Calculated properties

Within hybrid DFT (HSE06), Sc2PdHgSn2 (space group R3m, rhombohedral) is found to have a calculated energy gap of 0.2 eV.
Fe2Al3Si (space group Fd-3m, cubic) was studied in DFT (r2SCAN), where its calculated energy gap equals 0.0 eV.
Within hybrid DFT (HSE06), K2PtAs2 (space group Cmcm, orthorhombic) is found to have a calculated energy gap of 0.0 eV.
RbAuS (space group Pnma, orthorhombic) was studied in r2SCAN+rVV10, where its calculated energy gap equals 2.4 eV.
CdSeO3 (space group R3c) was studied in DFT (r2SCAN), where its calculated energy gap equals 2.7 eV.
CsLi2Br3 (space group Immm, orthorhombic) was studied in r2SCAN+rVV10, where its calculated energy gap equals 5.1 eV.
Li3LuI6 (space group C2) was studied in hybrid DFT (HSE06), where its calculated energy gap equals 4.3 eV.
Within HSEsol, CdZn3S4 (space group P-43m, cubic) is found to have a calculated energy gap of 2.9 eV. As measured, Cd0.25Zn0.75S (alloy, P63mc) has a band gap of 3.2 eV (film, optical absorption).